KInMo2O8 (P-3m1) | PET-OMat-S (machine-learned potential) | average volume per atom 19 Å3/atom; vs expt.: KInMo2O8 (Pnma): volume = 15.81 Å³/atom (diffraction)
trigonal Cu₃Ir₄Ga₂ (#164) | r2SCAN | average volume per atom 13 Å3/atom
rhombohedral thallium bismuth telluride (#160) | r2SCAN | average volume per atom 36 Å3/atom
monoclinic ScAlGe (#11) | PET-MAD-S 1.6 (machine-learned potential) | average volume per atom 18 Å3/atom